Simulation summary

hexagonal Hf$_{4}$CdC$_{2}$As (space group P-6m2, hexagonal)
functional: DFT (LDA)
V/N: 15.9 Å³ per atom

orthorhombic thallium gallium telluride (TlGaTe$_{2}$) (space group Ama2, orthorhombic)
functional: DFT-r2SCAN
V/N: 40.9 Å³ per atom
expt.: TlGaTe2 (I4/mcm): volume = 30.48 Å³/atom (diffraction)

monoclinic HfZrTa$_{4}$Mo$_{2}$C$_{6}$ (space group Pm, monoclinic), +1.5% isotropic strain within the (010) plane
functional: MACE-MPA-0 (machine-learned potential)
V/N: 12.7 Å³ per atom

orthorhombic Zr$_{5}$Ga$_{6}$ (space group Cmmm, orthorhombic)
functional: DFT-PBEsol
V/N: 18.5 Å³ per atom

CaRhIn2 (space group Cmcm)
functional: SevenNet-l3i5 (machine-learned potential)
V/N: 22.8 Å³ per atom

tetragonal Cu$_{2}$ZnTiSe$_{4}$ (space group I-42m, tetragonal)
functional: SevenNet-0 (machine-learned potential)
V/N: 22.7 Å³ per atom

CsIBr6 (space group C2/m)
functional: DFT-r2SCAN
V/N: 41.1 Å³ per atom

RhPt8 (space group I4/mmm), -1.5% uniaxial strain along [001]
functional: MACE-MPA-0 (machine-learned potential)
V/N: 15.5 Å³ per atom

tetragonal InCuFe$_{2}$Se$_{4}$ (space group I-42m, tetragonal)
functional: DFT-PBEsol
V/N: 22.2 Å³ per atom

tetragonal CaCu$_{6}$Ge$_{2}$ (space group P4/mmm, tetragonal)
functional: DFT-PBEsol
V/N: 14.5 Å³ per atom

monoclinic AuAsS$_{4}$ (space group C2/c, monoclinic)
functional: DFT-r2SCAN
V/N: 24.5 Å³ per atom

hexagonal Zr$_{2}$NiSbP (space group P6$_{3}$/mmc, hexagonal), +1.2% isotropic strain within the (0001) plane
functional: DFT-PBEsol
V/N: 18.1 Å³ per atom